First-principles data

| formula | symmetry | case | theory | remark | result | experiment |
|---|---|---|---|---|---|---|
| Cu2ZnI4 | P-42m, #111 | - | GFN1-xTB (tight binding) | - | bulk modulus 25 GPa | - |
| LaSe2 | C2/m | - | HSE12 | without LO-TO splitting | highest zone-center phonon 251 cm⁻¹ | - |
| BaPdGe3 | I4mm | -2% uniaxial strain along [110] | DFT (PBEsol) | - | lowest optical phonon at the zone centre (negative if imaginary) 98.48 cm⁻¹ | - |
| MnRuAuAl | F-43m, #216 | - | DFT (PBEsol) | - | magnetic moment 1.04 μB per atom | - |
| ZrMo2Si6 | C222, #21 | - | r2SCAN+rVV10 | - | volume 14.3 Å³ per atom | - |
| AuNi3 | Pm-3m | on the lattice of AuCu3 | HISS | - | density of states within about 0.2 eV of the Fermi level 0.744 states/eV per atom; spin polarisation near the Fermi level -68.62 %; largest spin moment on one atom 0.906 μB | - |
| Cs4Ag2TaNbSe8 | F222 | - | hybrid DFT (HSE06) | - | electron effective mass 2.63 electron masses | - |
| CdHg4SeTe4 | R3m, #160 | - | SOGGA11 | - | volume 37.5 Å³ per atom | - |
| L12 Ni3Mn | - | - | hybrid DFT (HSE06) | - | magnetic moment 1.47 μB per atom | saturation moment per atom = 1.1 μB (Cu3Au type, 0 K, ordered state) |
| Ni3PtAs8 | R-3, #148 | - | DFT (r2SCAN) | - | density of states within about 0.4 eV of the Fermi level 0.212 states/eV per atom; energy of mixing from PtAs2 and NiAs2 in the Pa-3 structure 11.36 meV/atom | - |
| Fe5Ga | Cmmm, #65 | biaxial ε_∥ = +0.8%, (001) plane | WC | - | density of states within about 0.2 eV of the Fermi level 0.861 states/eV per atom; spin polarisation near the Fermi level -16.56 %; largest spin moment on one atom 2.352 μB | - |
| AuSn2 | I4/mcm | - | MS1 | - | volume 23.1 Å³ per atom | AuSn2 (Pbca): volume = 23.72 Å³/atom (diffraction) |